DFT results

Calculations on rutile MgF2 (-1.5% uniaxial strain along [100]) with SevenNet-0 (machine-learned potential) yield a strain-induced change in total energy of 0.636 meV atom⁻¹ and a uniaxial tensile stress (negative in compression) of -1.196 GPa. Calculations on TaNbC2 in Pmm2 with SCAN yield a formation enthalpy of -0.2 eV atom⁻¹. With MACE-MPA-0+D3(BJ) (machine-learned potential), we obtain for CdMg2As2 in P-3m1 a min. optical phonon freq. at Γ (imag. as negative) of 58.50 1/cm. With DFT (PBE), we obtain for Ti3Sn3N8 in P-6 a min. optical phonon freq. at Γ (imag. as negative) of 61.35 1/cm and a one-third of the trace of the high-frequency dielectric tensor of 6.978. With DFT (PBEsol), we obtain for Ag5Ti2F13 in C2/m (+1% biaxial strain in the (001) plane) a V/N of 14 A^3/atom. With PET-OMat-S (machine-learned potential), we obtain for W2CrO9 in Cmmm a min. optical phonon freq. at Γ (imag. as negative) of -419.2 1/cm. With PET-MAD-S 1.6 (machine-learned potential), we obtain for AuHgSn8 in C222 (remark: without LO-TO splitting) a highest-frequency Γ mode without LO–TO splitting of 130 1/cm. With r2SCAN meta-GGA, we obtain for Ga6S7 in P21/m a harmonic mean of the directional hole effective masses of 1.397 m₀. With MS2, we obtain for RhCuAl4 in P4/mmm (remark: doubtful: it includes the strain energy of another functional's geometry) a formation enthalpy of -0.3 eV atom⁻¹. Calculations on Fe6CoNi in Amm2 with revPBE yield a magnetic moment per atom of 2.2 μB/atom. In the lab, unstrained ZrSi (B27, Pnma) shows a band gap of 0 eV (metallic, no gap). With revTPSS, we obtain for α-ZrSi (on the lattice of ZrGe) a computed Eg of 0.0 eV. Experimentally, IrAl (Pm-3m) has a formation enthalpy of -185 kJ/mol (give or take 0.018, by direct synthesis calorimetry). With DFT (PBEsol), we obtain for B2 IrAl in Pm-3m a formation enthalpy of -0.9 eV atom⁻¹. In experiments on MgZnO2 (alloy, P63mc), the band gap is 4.5 eV (film). With DFT (PBEsol), we obtain for MgZnO2 in R-3m (-3% uniaxial strain along [0001], other dimensions held) a computed direct band gap of 3.152 eV. Calculations on InAlNSb in R3m (+1.5% shear strain between [0001] and [1-100]) with DFT (PBE) (remark: doubtful) yield an average Fermi velocity of 3.953 10⁵ m/s. In experiments on unstrained Mg (P63/mmc), the volume is 23.79 Å³/atom (diffraction). With PET-OMAD-S (machine-learned potential), we obtain for hcp Mg (-1.6% biaxial strain in the (11-20) plane) a V/N of 22 A^3/atom. Calculations on Mg3ZnS4 in Pm-3m with PBEsol+D3(BJ) yield a bulk elastic modulus of 88 GPa. With DFT (PBE), we obtain for PbSnGe2 in R3m a formation enthalpy of 0.1 eV atom⁻¹. Calculations on Cd3SSeTe in Imm2 (on the lattice of Hg3SSeTe) with optB88-vdW yield an average electron effective mass of 0.06 m₀. With r2SCAN+D3(BJ), we obtain for B6N5Sb in Amm2 a V/N of 11 A^3/atom. Calculations on TiMo in Cmmm with DFT (PBE) yield a N(E) within ~0.2 eV of EF of 1.222 states/eV per atom and an average Fermi velocity of 4.381 10⁵ m/s. Calculations on Ru3SiGe4 in P3m1 (-1.5% biaxial strain in the (0001) plane) with PBE+SOC yield a N(E) within ~0.2 eV of EF of 0.726 states/eV per atom. Calculations on a sheet of WSeTe with DFT (PBE) (remark: doubtful) yield an IP of 5.3 eV. With DFT (PBEsol), we obtain for Ru3Rh in Pm-3m (+2% biaxial strain in the (110) plane) a V/N of 14 A^3/atom. Calculations on PdAu2In3 in R3m with PET-MAD-S 1.6 (machine-learned potential) yield a stiffness matrix element C44 of 5.09 GPa, a νH of 0.469, a longitudinal wave velocity of the polycrystalline aggregate of 2.890 km/s, a transverse sound velocity vt of the polycrystalline aggregate of 0.699 km/s and a θD from elastic constants of 84.54 K.